Within PET-MAD-S 1.6+D3(BJ) (machine-learned potential), Cd2STe (P3m1) is found to have a C44 of 11.38 GPa, a ν (Hill average) of 0.366, an isotropic aggregate V_P of 3.548 km/s, a transverse sound velocity v_t of the polycrystalline aggregate of 1.629 km/s and an elastic-constant Debye temperature T_D of 176.9 K.
hexagonal La2O3 (P-3m1) (under an applied pressure of 6 GPa) was studied in PET-OMAD-S (machine-learned potential) (remark: doubtful: it relaxed to a cell whose proportions differ from the given one's by over 8%), where its mean atomic volume equals 15.1 A^3/atom. Experimentally, La2O3 (Ia-3) at ambient pressure has a volume of 18.62 Å³/atom (diffraction).
orthorhombic Hf3ZrO8 (hafnium zirconium oxide) (Amm2) ((001) plane strained biaxially by +1.5%) was studied in DFT-PBE (remark: doubtful), where its reciprocal of the direction-averaged inverse hole effective mass equals 1.481 mₑ and its energy relative to the unstrained structure equals 8.246 meV/atom.
orthorhombic Na2PbO2 (sodium lead oxide) (P212121) was studied in PBE+D3(BJ), where its conduction-band effective mass equals 0.97 mₑ.
orthorhombic Lu-Ga-Sn compound LuGaSn (Imma) was studied in DFT-PBE, where its formation energy equals -0.32 eV/atom.
Within DFT-PBEsol, a two-dimensional (2D) nanosheet of Mo2ReS5Se (uniaxially strained by +2% along a shortest lattice vector) is found to have an electronic density of states near the Fermi level (within about 0.2 eV) of 0.453 states/eV per atom, an energy relative to the unstrained structure of 2.946 meV/atom and a 2D uniaxial stress σ (positive in tension) of 1.768 N/m.
trigonal Y3Cr5GeO14 (P3) was studied in DFT-r2SCAN, where its net magnetization equals 0.65 μ_B/atom.
Within DFT-PBEsol, tetragonal Ni-Fe compound NiFe (P4/nmm) (under biaxial strain of +2% in the (110) plane, other dimensions fixed) is found to have an electronic density of states near the Fermi level (within about 0.2 eV) of 0.959 states/eV per atom, a mean carrier speed at the Fermi energy of 2.942 10⁵ m/s, a spin polarisation near the Fermi level of -53.87 % and a maximum site-projected spin moment of 2.608 Bohr magnetons. Experimentally, unstrained Fe0.5Ni0.5 (alloy, Fm-3m) has an ordered moment of 2.6 μB (for Fe, neutron diffraction and magnetometry).
L21 TaFe2Al was studied in PET-OMat-S (machine-learned potential), where its lowest ω_opt(Γ) (< 0 if imaginary) equals 209.1 cm-1.
HgZnTe2 (P3m1) was studied in DFT (LDA), where its mean atomic volume equals 30.5 A^3/atom.
Within DFT-PBEsol, tetragonal TaMoC2 (tantalum molybdenum carbide) (P4/mmm) (keeping the ZrTaC2 lattice) is found to have an elastic-constant Debye temperature T_D of 554.6 K.
orthorhombic SnGe2SiO8 (Immm) was studied in rigid-ion Morse (force field), where its mean atomic volume equals 9.8 A^3/atom.
orthorhombic InB5N3P3 (Amm2) was studied in PET-OMat-S+D3(BJ) (machine-learned potential), where its formation energy equals 0.12 eV/atom.
monoclinic HfTi4N5 (hafnium titanium nitride) (C2/m) was studied in DFT-PBE, where its electronic density of states near the Fermi level (within about 0.2 eV) equals 0.404 states/eV per atom.
Within DFT-PBEsol, B2 RhAl (Pm-3m) (remark: without LO-TO splitting) is found to have an ω_max(Γ) of 290 cm-1.
orthorhombic HfZrNb2O8 (hafnium zirconium niobium oxide) (Pmm2) was studied in DFT-PBEsol, where its mean atomic volume equals 10.6 A^3/atom.
Within GFN1-xTB (tight binding), TiO2 (P6422) (-2% biaxial strain in the (0001) plane) is found to have a conduction-band effective mass of 2.31 mₑ. In the lab, unstrained TiO2 (anatase, I41/amd) shows an electron mass of 1 m_e (single crystal).
Within PBE+D3(BJ), Nb4SSe7 (P3m1) is found to have a mean atomic volume of 20.5 A^3/atom.
LiInSn (P63/mmc) was studied in PET-OMAD-S (machine-learned potential), where its lowest ω_opt(Γ) (< 0 if imaginary) equals 45.82 cm-1.
Within PBE+D4, trigonal HgZnSTe (P3m1) is found to have a mean atomic volume of 27.0 A^3/atom.
Y2Sc3Al2InN8 (Pmm2) (+3.6% shear strain between [100] and [010]) was studied in DFT-PBE, where its reciprocal of the direction-averaged inverse hole effective mass equals 0.438 mₑ, its energy relative to the unstrained structure equals 6.781 meV/atom and its τ equals 5.080 GPa.
Within DFT-PBEsol, a two-dimensional (2D) nanosheet of GeBi2S2Te2 (+0.5% equibiaxial in-plane strain) is found to have an average nearest-neighbour interatomic distance of 2.853 Å, a height difference Δz between the highest and lowest atoms of 10.38 Å, a distance from germanium to the closest atom in its first coordination shell of 2.783 Å and a maximum first-shell Ge–neighbour separation r_max of 2.783 Å.
tetragonal Bi2O3 (bismuth oxide) (P42/mcm) was studied in DFT-PBEsol, where its electronic density of states near the Fermi level (within about 0.2 eV) equals 0.064 states/eV per atom.
rhombohedral Ru4Ge3Si (R3) ((11-20) plane strained biaxially by +2%) was studied in WC (remark: doubtful: the gap is so narrow that the bands may be crossed or inverted), where its calculated smallest direct gap equals 0.165 eV.
Within PET-OMAD-S (machine-learned potential), In4Ga2P5As (Pm) (-1% biaxial strain in the (100) plane) is found to have an energy relative to the unstrained structure of 1.400 meV/atom and a direction-averaged in-plane stress σ_ip (positive for tension) of -0.934 GPa.
Within DFT-PBE, tetragonal Ca2CuSbO4 (P4/mmm) (under an applied pressure of 10 GPa) is found to have an electronic density of states near the Fermi level (within about 0.2 eV) of 0.195 states/eV per atom.
Within DFT-r2SCAN, trigonal In2GaNAs2 (P3m1) is found to have an electronic density of states near the Fermi level (within about 0.2 eV) of 0.096 states/eV per atom.
Within DFT (LDA), tetragonal Al-In compound AlIn (P4/mmm) is found to have a mean atomic volume of 20.4 A^3/atom.
TlInSSe (P4/mmm) (at 0.5 GPa) was studied in WC, where its electronic density of states near the Fermi level (within about 0.2 eV) equals 0.492 states/eV per atom and its mean carrier speed at the Fermi energy equals 7.335 10⁵ m/s.
rhombohedral SnGeSe2 (R-3m) was studied in DFT-PBEsol, where its mean atomic volume equals 23.8 A^3/atom.
orthorhombic NbZrTi2O8 (niobium zirconium titanium oxide) (Imm2) was studied in DFT-PBEsol (remark: doubtful), where its electronic density of states near the Fermi level (within about 0.4 eV) equals 0.352 states/eV per atom and its spin polarisation near the Fermi level equals 34.71 %.
Within DFT-PBE, rhombohedral Mn2FeTe3 (manganese iron telluride) (R32) (under biaxial strain of -2.25% in the (0001) plane, other dimensions fixed) (remark: doubtful) is found to have an energy relative to the unstrained structure of 8.271 meV/atom.